DFT (r2SCAN) gives RuIr2 (space group Cmcm, #63) a mean atomic volume of 14 Å³ per atom.
hybrid DFT (HSE06) gives Ca5OSe4 (space group I-4m2) a calculated band gap E_g of 3.8 eV.
hybrid DFT (HSE06) gives TiLi2 (space group P6/mmm, #191) an average DOS within approximately ±0.2 eV of the Fermi level of 0.482 states/eV per atom, a Fermi velocity averaged over the Fermi surface of 4.893 10⁵ m/s, a Hill shear modulus of 19.76 GPa, an E_VRH of 50.52 GPa, an elastic stiffness constant C11 of 70.75 GPa and an elastic stiffness constant C12 of 17.07 GPa.
optB86b-vdW gives ZrTiTa2Si2 (space group I4mm, #107) an average DOS within approximately ±0.4 eV of the Fermi level of 0.572 states/eV per atom.
DFT (PBEsol) gives ordered RhCd0.5Hg1.5 (space group Cmmm, #65) (+3% strain along the [010] axis, no transverse cell relaxation) an average DOS within approximately ±0.2 eV of the Fermi level of 0.387 states/eV per atom, a ΔE vs. the undeformed cell of 7.774 meV atom⁻¹ and a uniaxial normal stress (compression negative) of 4.570 GPa.
DFT (r2SCAN) gives ordered MgSe1.5S0.5 (space group Pm, #6) a highest zone-center phonon frequency of the computed cell of 381.3 cm^-1.
hybrid DFT (HSE06) gives Ba2PtH4 (space group I4/mmm) (on the lattice of Sr2PtH4) a calculated band gap E_g of 2.5 eV.
DFT (LDA) predicts that ottemannite tin sesquisulfide (-0.5% equibiaxial strain in (001)) has a mean atomic volume of 22 Å³ per atom. When unstrained Sn2S3 (Pnma) is measured, the volume is 23.34 Å³/atom (diffraction).
WC predicts that LaCuP (space group P63/mmc, #194) has a formation enthalpy of -1.0 eV/atom.
rigid-ion Morse (force field) gives Sr2SiGeO6 (space group P21, #4) (remark: without LO-TO splitting) a highest-frequency Γ mode without LO–TO splitting of 959 cm^-1.
HSE03 predicts that Al4NAs3 (space group Pmm2, #25) (keeping the Ga4NAs3 lattice) has an average DOS within approximately ±0.2 eV of the Fermi level of 0.015 states/eV per atom.
BLYP+D3(BJ) gives Cs2Na2HgAs2 (space group R-3m, #166) a mean atomic volume of 37 Å³ per atom.
DFT (r2SCAN) gives Y2WN4 (space group Fddd, #70) (keeping the La2WN4 lattice) a lowest zone-center optical phonon frequency (negative if imaginary) of -62.92 cm^-1, a mean electronic dielectric constant ε_∞ of 6.020 and an orientationally averaged refractive index in the long-wavelength limit of 2.454.
DFT (r2SCAN) predicts that B4N2PAs (space group Pmm2, #25) has a formation enthalpy of -0.1 eV/atom.
SOGGA predicts that TaNb3AsP3 (space group Cm, #8) has a mean atomic volume of 16 Å³ per atom.
PET-OMAD-S (machine-learned potential) predicts that Pd2CuSn4 (space group R-3m, #166) has a lowest zone-center optical phonon frequency (negative if imaginary) of 58.20 cm^-1.
DFT (r2SCAN) gives Ti2Cu3Ga (space group R-3m, #166) a formation enthalpy of -0.3 eV/atom.
PBEsol0 predicts that Cd2BN2Cl (space group C2/c, #15) has a bulk modulus of 68 GPa.
TPSS gives Nb (niobium metal) (space group Fd-3m, #227) (remark: doubtful: it includes the strain energy of another functional's geometry) a structural energy difference ΔE relative to the bcc phase of 175.1 meV atom⁻¹.
DFT (PBEsol) predicts that In2Ga2AsP3 (space group Pm) has a highest zone-center phonon frequency of the computed cell of 360.7 cm^-1.
DFT (r2SCAN) predicts that GaAl2BP4 (space group R3m, #160) (-2.4% equibiaxial strain in (0001)) has a lowest zone-center optical phonon frequency (negative if imaginary) of 79.49 cm^-1, a mean electronic dielectric constant ε_∞ of 8.588 and an orientationally averaged refractive index in the long-wavelength limit of 2.930.
DFT (PBEsol) gives Li5NBr2 (space group Immm, #71) (under an applied pressure of 12 GPa) a static dielectric constant ε_0 of 7.
DFT (LDA) gives FePtNi10 (space group C2/m, #12) (under uniaxial strain of -2.4% in the [010] direction) a calculated band gap E_g of 0.0 eV.
HISS predicts that Sr2Au3Ge (space group R-3m, #166) (-1.5% equibiaxial strain in (0001)) (remark: without LO-TO splitting) has a highest-frequency Γ mode without LO–TO splitting of 154 cm^-1.
DFT (r2SCAN) predicts that BaAgSbSe3 (space group P21/m, #11) (remark: doubtful) has a hole effective mass (harmonic mean over directions) of 0.935 m₀.
WC gives CoPtCu10 (space group C2/m, #12) (under an applied pressure of 6 GPa) a net spin moment of 0.1 μB/atom.
MS2 gives Ga2AlP3 (space group I-4m2, #119) (-0.75% equibiaxial strain in (001)) a calculated band gap E_g of 1.9 eV.
DFT (PBEsol) predicts that Sc2C (discandium carbide) (space group P-3m1, #164) (+1% equibiaxial strain in (0001)) has a mean atomic volume of 18 Å³ per atom.
hybrid DFT (HSE06) gives V4GeSiN2 (space group P-6m2, #187) an average DOS within approximately ±0.2 eV of the Fermi level of 0.644 states/eV per atom.
B3LYP+SOC predicts that Hf2SnS3Se3 (space group P3m1, #156) (+1.5% equibiaxial strain in (0001)) has a calculated lowest direct band-gap energy E_dir of 1.847 eV.
DFT (PBEsol) predicts that Ba2YAg5S6 (space group C2/m, #12) (remark: without LO-TO splitting) has a highest-frequency Γ mode without LO–TO splitting of 329 cm^-1.
B1WC predicts that GaIn4As3Sb2 (space group R3m, #160) has a calculated band gap E_g of 0.0 eV.